When L12 TiPd3 (uniaxial strain ∥ [111]: -1.5%) is calculated with r2SCAN meta-GGA, the a-axis lattice constant is 3.884 angstrom, the density is 10.41 g cm⁻³, the mean distance to the closest neighbouring atom is 2.729 angstrom, the shortest Ti–neighbor distance in the first coordination shell is 2.729 angstrom, the longest Ti bond length in the first coordination shell is 2.764 angstrom and the mean ε_trans is 0.395 %. Measurements on unstrained TiPd3 (Pm-3m) find a = 3.82 Å (diffraction).